monoclinic AlGaO$_3$ (Cm) | DFT (PBEsol) | calculated band gap 3.11 eV [experiment: AlGaO3 (alloy, R-3c): band gap = 6.45 eV (film, XPS energy-loss onset)]
tetragonal NiPtGe$_2$ (P4mm) | DFT (PBEsol) | calculated band gap 0.00 eV
Ti3Nb2N5 (Immm), (001) surface, 7.6 Å film | LDA (VWN) | calculated band gap 0.00 eV
trigonal ordered Cd$_{0.5}$Zn$_{0.5}$Se(11$\bar{2}$0) (P3m1), 6.2-Å-thick slab | HSE06@PBE | calculated band gap 2.84 eV [experiment: bulk Cd0.5Zn0.5Se (alloy, F-43m): band gap = 2.1 eV (experimental value quoted from Adachi's 2009 compilation)]
monoclinic ordered GeS$_{0.5}$Se$_{0.5}$ (P2$_1$/m) | HSE06@PBE | calculated band gap 1.66 eV [experiment: GeS0.5Se0.5 (alloy, Pnma): band gap = 1.28 eV (optical absorption)]
B1 AlN | vdW-DF-cx | calculated band gap 4.62 eV [experiment: AlN (phase not stated): band gap = 5.9 eV (298 K, listed as indirect)]
trigonal Mg$_3$I$_5$Cl (P31m) | DFT (LDA) | calculated band gap 3.41 eV
rhombohedral Cu$_3$InO$_2$(0001) (R$\bar{3}$m), 13.0-Å-thick slab | PBE+D3 | calculated band gap 0.25 eV
rock-salt SnTe | DFT (r2SCAN) (remark: doubtful: the gap is so narrow that the bands may be crossed or inverted) | calculated band gap 0.13 eV [experiment: band gap = 0.3 eV (0 K)]
1T-PtSSe, two-dimensional crystal, N = 2 layers | DFT (LDA) | calculated band gap 0.29 eV
La4Hf3TiO14 (R-3m) | HSEsol | calculated band gap 4.96 eV
Cs5AgSe2S (Cm) | HSE06+D3(BJ) | calculated band gap 1.66 eV
tetragonal ScLiO$_2$(001) (P4$_1$2$_1$2), 6.6-Å-thick slab | hybrid DFT (HSE06) | calculated band gap 4.51 eV
rock-salt NaF(001), 9.0-Å-thick slab | HSE06@PBE | calculated band gap 7.83 eV [experiment: bulk NaF (Fm-3m): band gap = 11.5 eV]
beta-TaNO(010) (P2$_1$/c), 5.0-Å-thick slab | BLYP | calculated band gap 0.73 eV [experiment: bulk TaNO (P21/c): band gap = 2.5 eV]
orthorhombic BaF2 (Pnma) | HSE06@PBE | calculated band gap 9.35 eV [experiment: BaF2 (Fm-3m): band gap = 10.59 eV]
orthorhombic Sb$_2$SeSI$_2$ (Pmc2$_1$) | hybrid DFT (HSE06) | calculated band gap 1.91 eV
Tl6Al5GaS3Se9 (P31m) | r²SCAN+D3(BJ) | calculated band gap 0.93 eV
Bi2Sb2SeTe5 (Pm), sheet, 1 layer | PBE+D3(BJ) | calculated band gap 0.84 eV
tetragonal HfO$_2$(100) (P4$_2$/nmc), 7.1-Å-thick slab | PBE0@PBE | calculated band gap 6.17 eV [experiment: bulk HfO2 (phase not stated): band gap = 5.8 eV]
tetragonal Hf$_3$C$_2$N(001) (I4/mmm), 20.6-Å-thick slab | WC | calculated band gap 0.00 eV
Nb2AsP (Pc), (010) surface, 14.3 Å film | r²SCAN+D3(BJ)-ATM (remark: doubtful: the gap is so narrow that the bands may be crossed or inverted) | calculated band gap 0.13 eV
rhombohedral ordered Ge$_{0.75}$Si$_{0.25}$ (R3m) | HSE06@PBE | calculated band gap 0.93 eV
tetragonal Cd$_3$Be$_2$S$_4$Te(100) (I$\bar{4}$m2), 5.8-Å-thick slab | DFT (PBEsol) | calculated band gap 0.00 eV
TiSi (Cmmm), (010) surface, 12.4 Å film | PBE+rVV10L | calculated band gap 0.00 eV [experiment: bulk TiSi (Pnma): band gap = 0 eV (metallic, no gap)]
CdZn3SeS2Te (Pmm2) | DFT (r2SCAN) | calculated band gap 1.27 eV
CsGaS2-mC16 (C2/c) | hybrid DFT (HSE06) | calculated band gap 4.11 eV
ZrTa2C3 (P-3m1), (11-20) surface, 9.6 Å film | DFT (r2SCAN) | calculated band gap 0.00 eV
trigonal ordered Sc$_{0.5}$In$_{0.5}$N(11$\bar{2}$0) (P3m1), 5.3-Å-thick slab | HSEsol | calculated band gap 1.88 eV
rhombohedral InTlLi$_5$(11$\bar{2}$0) (R3m), 4.6-Å-thick slab | WC | calculated band gap 0.00 eV
cubic ordered K$_{0.75}$Rb$_{0.25}$CdCl$_3$ (Im$\bar{3}$m) | DFT (PBE) | calculated band gap 1.78 eV
trigonal TaWTiC$_3$(11$\bar{2}$0) (P3m1), 9.2-Å-thick slab | DFT (PBE) | calculated band gap 0.00 eV